Crystal; Symmetry; Case; Theory; Result; measured
KP₂BiS₆; P2₁; -; HSE06; "calculated maximum bandgap in the neighbourhood of the Fermi energy 3.163 eV; calculated E_gap (HOMO-LUMO) 3.163 eV"; band gap = 2.3 eV (powder, 295 K, UV-vis diffuse reflectance)
W₃VCN₃; P3m1; neutral N self-interstitial (Nᵢ), supercell of 32 atoms; r²SCAN; density of states within about 0.4 eV of the Fermi energy 0.310 states/eV per atom; -
ZrTiNbN3; C2/c; (010) surface, 4.7 Å film; r²SCAN; "nearest-neighbor distance averaged over all atoms 2.102 Å; slab thickness between the outermost nuclei 3.069 Å; shortest interatomic contact 2.002 Å"; -
Cs₂GeF₂Cl₄; I4/mmm; Ga at the Ge position (Ga_Ge), 1-in-4 replacement; PET-OMat-S (machine-learned potential); substitution energy E_sub 0.43 eV; -